Calculated properties

GaBSb$_2$ in #160 by PET-OMat-S (machine-learned potential) → average volume per atom 23.9 Å³/atom
Pd$_3$Co$_7$Fe$_2$ in #8 by SevenNet-0 (machine-learned potential) (remark: doubtful: it relaxed to a cell whose proportions differ from the given one's by over 8%) → average volume per atom 12.3 Å³/atom
GdKTe$_2$ in #166 by PBEsol → average volume per atom 34.9 Å³/atom [measured: volume 35.66 Å³/atom (diffraction)]
CuPtK$_5$O$_2$ in #123 by r2SCAN → B$_0$ 24 GPa
InAlMn$_2$ in #123 by PET-OMat-S (machine-learned potential) → enthalpy of formation 0.07 eV atom⁻¹
C$_{38}$H$_{22}$ in #14, at 2 GPa by HSE06+D3(BJ) (remark: doubtful: the cell isn't fully relaxed) → calculated minimum direct band gap 1.918 eV, direction-averaged hole mass m$_h$ (harmonic mean) 2.485 m_e
TiZrS$_4$ in #12 by r2SCAN+D3(BJ) → average volume per atom 20.9 Å³/atom
La2PAs in P4/mmm by PBEsol (remark: without LO-TO splitting) → highest Γ-point phonon frequency 194 cm^-1
BiZnK in #129 by WC → average volume per atom 30.0 Å³/atom
hcp Pd in P63/mmc by PET-OMat-S (machine-learned potential) → structural energy difference ΔE relative to the bcc phase -11.77 meV per atom
Ru3Ni in P4/mmm by LDA → frequency of the lowest Γ-point optical mode (negative values denote imaginary frequencies) 147.7 cm^-1
MgAgSc$_2$ in #63 by r2SCAN → enthalpy of formation -0.17 eV atom⁻¹
Pt$_3$Co$_7$Fe$_2$ in #8 by SevenNet-0 (machine-learned potential) → frequency of the lowest Γ-point optical mode (negative values denote imaginary frequencies) 55.95 cm^-1
KCo2S2 in I4/mmm by PBEsol+SOC (remark: doubtful: the result may owe much to the strain of another method's geometry) → magnetic moment 0.81 μ_B/atom
L12 Pd$_3$Cr in #221, +1.6% equibiaxial strain in (001), other strain components zero by HSE06 → average DOS within approximately ±0.4 eV of the Fermi level 0.724 states/eV per atom, degree of spin polarisation around E$_F$ -21.04 %, largest atomic spin magnetic moment 3.927 Bohr magnetons
W$_4$Ge$_3$Si$_5$ in #8, +3.6% equibiaxial strain in (010), other strain components zero by r2SCAN → mean nearest-neighbour (NN) spacing 2.655 Å, smallest first-neighbour distance of silicon 2.640 Å, longest Si–neighbour distance in the first coordination sphere 2.826 Å
cubic BaFeO3 in Pm-3m, +1.2% uniaxial strain along [111] by optPBE-vdW → magnetic moment 0.70 μ_B/atom [measured: unstrained BaFeO3 (cubic perovskite, Pm-3m): saturation moment per atom 0.7 μB (powder, in a saturating field, magnetisation)]
MoNb$_2$O$_8$ in #35, uniaxial strain ε = -1.2% along [010] by HSE06 → calculated minimum direct band gap 3.119 eV, strain energy per atom 2.019 meV per atom, uniaxial tensile stress (negative in compression) -3.705 GPa
Sr$_2$SI$_2$ in #166 by HSE06+D3 → single-crystal elastic constant C33 16.84 GPa, single-crystal elastic constant C44 4.25 GPa, isotropic Poisson ratio (VRH) 0.262
V5Se2S2 in C2/m, +3.6% biaxial strain in the (001) plane, other dimensions held by HSE06 → average DOS within approximately ±0.2 eV of the Fermi level 0.442 states/eV per atom, strain energy per atom 36.07 meV per atom, average in-plane normal stress (+ tensile, − compressive) 9.887 GPa
C$_3$H$_2$F$_6$O$_4$S$_2$ in #4 by HSE06+D3 → calculated minimum direct band gap 7.242 eV
YScGaN3 in Imm2, at 2.5 GPa by LDA → direction-averaged hole mass m$_h$ (harmonic mean) 0.462 m_e
AuNb$_6$Ta in #38 by LDA → calculated E$_g$ 0.00 eV
Pd6InSn2 in C2/m by AM05 → average DOS within approximately ±0.2 eV of the Fermi level 0.354 states/eV per atom
Bi$_4$Ag$_2$Mg$_2$Sr$_3$ in #164, (0001)-plane biaxial strain: -1.2% by r2SCAN → perpendicular strain ε$_⊥$ along the (0001) normal 0.827 %
dialuminum trisulfide in #8 by HSE06 → calculated minimum direct band gap 2.858 eV [measured: Al2S3 (P61): band gap 4.1 eV]
Ca$_3$Sc$_3$Ge$_2$TaO$_{14}$ in #150 by r2SCAN → average volume per atom 13.5 Å³/atom
PbSnSr$_8$O$_{12}$ in #148, uniaxial strain ε = -2% along [11-20] by r2SCAN → strong-absorption edge at α = 10 × 10⁴ cm⁻¹ 3.575 eV, reflectivity at 589 nm 11.72 %, refractive index at a wavelength of 589 nm 2.041, extinction coefficient at 589 nm 0.000, refractive index at a wavelength of 193 nm 2.148, extinction coefficient at 193 nm 0.946
Nb$_3$HfSi$_2$Sn$_2$ in #187 by PET-OMat-S (machine-learned potential) → Hill-averaged shear modulus G$_H$ 62.88 GPa, Hill Young's modulus E$_H$ 161.8 GPa, single-crystal elastic constant C11 173.6 GPa, single-crystal elastic constant C12 88.27 GPa, single-crystal elastic constant C13 108.2 GPa, single-crystal elastic constant C33 190.0 GPa
Na2LiWO3Cl3 in R3 by PET-OMAD-S (machine-learned potential) → frequency of the lowest Γ-point optical mode (negative values denote imaginary frequencies) 37.22 cm^-1
VHfMo$_2$N$_4$ in #160 by PBEsol → magnetic moment 0.06 μ_B/atom
V3CdN2 in P63/mmc by PBEsol+DMFT → calculated E$_g$ 0.00 eV